Simulation summary

According to GGA-PBEsol, InBPSb (P3m1) has a computed bandgap energy of 0.2 eV.
According to optB88-vdW, MgCd2Te3 (C2) (under +3% shear between [100] and [010]) has a mh* (harmonic average over directions) of 0.387 m₀.
According to HSE06+D3, N3Cl (Cmc2_1) (pressure: 1 GPa) has an a-axis lattice constant of 5.614 Å, a b-axis lattice constant of 11.52 Å, a c lattice constant of 4.132 Å, a density of 1.925 g/cc, an average nearest-neighbor distance ⟨dNN⟩ of 1.304 Å and a distance from chlorine to the closest atom in its first coordination shell of 1.717 Å.
At the SOGGA level, MnAg3 (P4/mmm) (under +3.6% shear between [110] and [001]) shows a computed bandgap energy of 0.0 eV.
According to PET-OMat-S (machine-learned potential), ordered Y2Hf0.5Zr1.5O7 (R-3m) ((0001) plane strained biaxially by +3%, remaining dimensions unchanged) has an E(ε) − E(0) of 26.08 meV/atom and an avg. in-plane stress (+ = tension) of 9.750 GPa.
At the r2SCAN+D3(BJ) level, C7H5Br2NO2 (P-1) shows a largest Br–ligand distance in the first coordination shell of 1.897 Å.
At the PBE0 level, PbMg2S3 (P3m1) shows a computed min. direct gap of 3.089 eV.
According to GGA-PBEsol, Na2AgCoCl6 (P-3m1) (remark: doubtful) has a mean electronic dielectric constant ε∞ of 3.464 and an orientationally averaged refractive index in the long-wavelength limit of 1.861.
At the AM05 level, LaCu2AsP (Fmm2) shows a density of states within about 0.4 eV of the Fermi energy of 0.371 states/eV per atom.
According to GGA-PBEsol, NbWNi2Rh2 (Imm2) (remark: without LO-TO splitting) has a highest phonon wavenumber at q = 0 (without LO–TO splitting) of 404 cm^-1.
At the revTPSS level, CoVAl (I4mm) shows a density of states within about 0.2 eV of the Fermi energy of 0.956 states/eV per atom and an average Fermi velocity of 2.020 10⁵ m/s.
According to HSE06 hybrid DFT, TaNbO5 (P4/nmm) has an atomic volume of 14 Å³/atom.
At the HSE06 hybrid DFT level, Fe14AlPb (Cmmm) (cell parameters taken from Fe14AlGe) shows a density of states within about 0.4 eV of the Fermi energy of 0.393 states/eV per atom, a spin polarization P close to the Fermi level of -45.89 % and a largest on-site spin moment of 3.058 μ_B.
At the PET-OMAD-S (machine-learned potential) level, Ti4VGe3 (I4/mcm) shows a C44 of 42.80 GPa, a VRH Poisson's ratio of 0.290, an isotropic aggregate VP of 6.032 km/s, a polycrystalline shear wave velocity of 3.281 km/s and a θD^el of 442.2 K.
When unstrained C4H8I4Sn (P-421c) is measured, a = 9.402, c = 7.405 Å (298 K, diffraction). According to HSE06+D3, C4H8I4Sn (P-42_1c) (+1.5% isotropic strain within the (110) plane) has an a-axis lattice constant of 9.545 Å, a c lattice constant of 7.503 Å, a density of 3.316 g/cc, an average nearest-neighbor distance ⟨dNN⟩ of 1.397 Å, a distance from hydrogen to the closest atom in its first coordination shell of 1.087 Å and a largest H–ligand distance in the first coordination shell of 1.089 Å.
According to PET-OMat-S (machine-learned potential), MnAuAg (I4mm) has a C44 of 57.73 GPa and a VRH Poisson's ratio of 0.398.
At the SevenNet-l3i5 (machine-learned potential) level, Mn3Sn2S2 (R-3m) shows an E_f of -0.4 eV per atom.
According to PET-OMAD-S (machine-learned potential), orthorhombic NiGe (Pnma) (+0.75% shear strain between [010] and [100]) has an E(ε) − E(0) of 0.244 meV/atom and a shear stress of 0.811 GPa.
At the BLYP level, Mg6Si2NF (Fm-3m) (+1.6% biaxial strain in the (111) plane, other dimensions held) shows an E(ε) − E(0) of 3.803 meV/atom and an avg. in-plane stress (+ = tension) of 2.177 GPa.
According to r2SCAN meta-GGA, GaCoF6 (R-3) (pressure: 10 GPa) (remark: doubtful: two programs disagree under PBEsol) has an average nearest-neighbor distance ⟨dNN⟩ of 1.876 Å.
According to rVV10, hexachlorobenzene (C6Cl6) (-0.5% isotropic strain within the (100) plane) has a me* of 0.73 m₀.
According to DFT-LDA, HfTi4S10 (P-3m1) has a density of states within about 0.4 eV of the Fermi energy of 0.243 states/eV per atom.
According to PET-OMat-S (machine-learned potential), Zr2HgSn (P4/mmm) has a polycrystalline shear modulus in the Voigt-Reuss-Hill approximation of 33.12 GPa, a modulus of elasticity (Hill average) of 89.47 GPa, a C11 of 148.0 GPa, a C12 of 70.00 GPa, a C13 of 77.77 GPa and a C33 of 151.5 GPa.
At the GGA-PBEsol level, ZnSc2GeN4 (I-42m) shows a lowest zone-center optical phonon frequency (negative if imaginary) of 157.3 cm^-1.